{"formula": "HgPSe2S", "sg": "P-1, no. 2", "xc": "r2SCAN meta-GGA", "conduction-band density of states effective mass [m_e]": 0.63, "smallest principal value of the conduction-band effective mass tensor [m_e]": 0.26, "electron effective mass in the heaviest direction [m_e]": 1.34, "energy separation to the next conduction band at the CBM [eV]": 0.56, "DOS effective mass m_d* for holes [m_e]": 1.50, "effective hole mass m_h* along the direction of smallest mass [m_e]": 0.26}
{"formula": "Ta2WH2", "sg": "Imm2", "xc": "r2SCAN meta-GGA", "enthalpy of formation [eV per atom]": -0.10}
{"formula": "GeSiBr", "sg": "P-3m1, no. 164", "xc": "r2SCAN meta-GGA", "m_e* [m_e]": 0.25}
{"formula": "chalcopyrite CuInTe2", "xc": "r2SCAN meta-GGA", "r2SCAN starting-point direct band gap [eV]": 0.43, "measured": "band gap = 0.95 eV"}
{"formula": "Na4Al3Si3O12Cl", "sg": "P-43n, no. 218", "xc": "r²SCAN+rVV10", "V/N [Å³/atom]": 15.0, "measured": "volume = 15.23 Å³/atom (293 K, diffraction)"}
{"formula": "ThTcSi", "sg": "P4/nmm, no. 129", "xc": "GGA-PBEsol", "total magnetic moment per atom [Bohr magnetons per atom]": 0.00}
{"formula": "Li6NiZn2Si3", "sg": "Imm2", "xc": "r²SCAN, for the best-conducting or the mean polarisation", "remark": "above a zero of ε1 at 1.60 eV that is too damped to count", "energy of the first plasmon for the polarisation of highest conductivity or averaged over polarisations [eV]": 15.06}
{"formula": "LaZn2Ga2", "sg": "I4/mmm, no. 139", "case": "temperature: 300", "xc": "PET-MAD, anharmonic (SCPH), static frequency at 300 K, on a structure that the potential relaxed and DFT didn't", "static SCPH frequency of the lowest zone-center optical mode at 300 K using an MLIP [1/cm]": 51}
{"formula": "InSb-I", "xc": "r²SCAN+rVV10", "mass density [g/cc]": 5.67, "formation energy ΔE_cp relative to the most competing phases [meV per atom]": -183, "cohesion energy [eV per atom]": 2.92, "measured": "density = 5.775 g/cm³ (298 K), cohesive energy = 128 kcal/mol (four-coordinate structure)"}
{"formula": "CaAg5P", "sg": "I4/mmm", "xc": "phonons alone in r²SCAN, at 300 K", "electron mean free path λ at 300 K (r2SCAN) [nm]": 13.8}
{"formula": "PbNb2O6", "sg": "P-3", "xc": "r²SCAN+rVV10", "pressure derivative of the average refractive index (dn/dP) [10⁻³ per GPa]": 10.55, "max. stress optical coefficient (SOC) [per TPa]": 13.81, "maximum acousto-optic figure of merit M_2 for longitudinal waves [10⁻¹⁵ s³/kg]": 14.22, "maximum Brillouin figure of merit n⁷p²/(ρv) [10⁻⁹ m² s/kg]": 531}
{"formula": "Cd(HCO2)2", "sg": "Pnnm, no. 58", "xc": "r2SCAN meta-GGA", "remark": "without LO-TO splitting", "highest Γ-point phonon frequency [1/cm]": 3047}
{"formula": "LaNi2GeP", "sg": "I4mm", "xc": "r²SCAN+rVV10", "mass density [g/cc]": 7.40, "formation energy ΔE_cp relative to the most competing phases [meV per atom]": 32, "cohesion energy [eV per atom]": 5.24, "density of states at the Fermi energy [per eV per atom]": 0.48}
{"formula": "NaPd6TlB2", "sg": "P6/mmm, no. 191", "xc": "r2SCAN meta-GGA", "mass density [g/cc]": 9.90, "formation energy ΔE_cp relative to the most competing phases [meV per atom]": -10, "cohesion energy [eV per atom]": 4.34, "density of states at the Fermi energy [per eV per atom]": 0.20}
{"formula": "LaAu2", "sg": "I4/mmm", "xc": "phonons alone in PBEsol, at 300 K", "electron mean free path at 300 K [nm]": 6.9}
{"formula": "CsTlCl2", "sg": "Fm-3m, no. 225", "xc": "r²SCAN+rVV10", "total magnetic moment per atom [Bohr magnetons per atom]": 0.00}
{"formula": "RbPbF3", "sg": "R3c, no. 161", "xc": "r2SCAN meta-GGA", "V/N [Å³/atom]": 20.5}
{"formula": "ThAuSi", "sg": "P-6m2", "xc": "r²SCAN+rVV10", "V/N [Å³/atom]": 22.1, "measured": "volume = 21.81 Å³/atom (diffraction)"}
{"formula": "InGaS3", "sg": "P3m1, no. 156", "xc": "G0W0@r²SCAN (with r²SCAN's spin-orbit coupling added)", "theoretical lowest direct G₀W₀ quasiparticle gap including SOC [eV]": 2.31, "theoretical energy difference between the lowest direct and fundamental quasiparticle gaps (G₀W₀ including spin–orbit coupling) [eV]": 0.02}
{"formula": "Li4MoO5", "sg": "Cc", "case": "gap: HSE06, wavelength: 1550, thickness: 500", "xc": "r²SCAN+rVV10 with independent particles and HSE06's gap, at long wavelengths", "zero-frequency IPA refractive index n(0)": 2.16, "static birefringence Δn (IPA)": 0.144}
{"formula": "YAuSn", "sg": "P6_3mc, no. 186", "xc": "r2SCAN meta-GGA", "r2SCAN square-wire resistivity ρ (w = 8 nm, T = 300 K) [micro-ohm cm]": 153.9}
{"formula": "InBO2", "sg": "P2_1, no. 4", "xc": "GGA-PBE", "total magnetic moment per atom [Bohr magnetons per atom]": 0.00}
{"formula": "NaTiTaS4", "sg": "P2/m, no. 10", "xc": "r2SCAN meta-GGA", "largest local moment [μB]": 0.47, "μ_0M_s [T]": 0.00, "spin polarization ratio at the Fermi energy (absolute value) [%]": 0.0, "FM stabilisation energy against the most favourable competing order [meV per magnetic atom]": -4}
{"formula": "Li9Pb7", "sg": "P4/mmm", "case": "wavelength: 633, thickness: 10", "xc": "r2SCAN meta-GGA", "lowest principal plasma energy [eV]": 3.79, "R at 633 nm [%]": 89, "localised surface plasmon Q factor (−ε_1/ε_2) for 633 nm light": 2.05, "color coordinate L*": 95, "a* (CIE 1976 L*a*b*)": -1, "b* component in CIE L*a*b* color space": 5}
{"formula": "SeO2", "sg": "P212121", "xc": "r²SCAN+rVV10", "theoretical E_g [eV]": 3.81}
{"formula": "YCuGe", "sg": "P6_3/mmc, no. 194", "xc": "r2SCAN meta-GGA", "density of states at the Fermi energy [per eV per atom]": 0.301}
{"formula": "Ag2SeO3", "sg": "Cm, no. 8", "xc": "r2SCAN meta-GGA", "conduction-band density of states effective mass [m_e]": 3.08, "smallest principal value of the conduction-band effective mass tensor [m_e]": 1.46, "electron effective mass in the heaviest direction [m_e]": 4.14, "energy separation to the next conduction band at the CBM [eV]": 2.36, "r2SCAN DOS effective mass of holes [m_e]": 3.30, "effective hole mass m_h* along the direction of smallest mass [m_e]": 1.18}
{"formula": "Sr2Pd2Al", "sg": "Fdd2, no. 43", "xc": "r2SCAN meta-GGA", "width of the photon-energy interval showing hyperbolic behaviour [eV]": 0.00, "chroma C*": 14, "color coordinate L*": 81, "a* (CIE 1976 L*a*b*)": -1, "b* component in CIE L*a*b* color space": 14, "lowest principal plasma energy [eV]": 1.95}
{"formula": "Lu2Rh3Ge", "sg": "R-3m, no. 166", "xc": "anisotropic Eliashberg theory in PBEsol", "superconducting transition temperature from anisotropic Eliashberg theory [K]": 1.4}
{"formula": "Pb2GaNbO6", "sg": "Cmc2_1, no. 36", "case": "spin-paired calculation", "xc": "r2SCAN meta-GGA", "enthalpy of formation [eV per atom]": -2.05}
{"formula": "wurtzite-derived ZnSiN2", "xc": "r2SCAN meta-GGA", "conduction-band density of states effective mass [m_e]": 0.34, "smallest principal value of the conduction-band effective mass tensor [m_e]": 0.33, "electron effective mass in the heaviest direction [m_e]": 0.38, "energy separation to the next conduction band at the CBM [eV]": 2.28, "DOS effective mass m_d* for holes [m_e]": 4.14, "effective hole mass m_h* along the direction of smallest mass [m_e]": 0.60}
{"formula": "CsAgZrS3", "sg": "Cmcm, no. 63", "xc": "r2SCAN meta-GGA", "mass density [g/cc]": 4.62, "formation energy ΔE_cp relative to the most competing phases [meV per atom]": 37, "cohesion energy [eV per atom]": 4.38}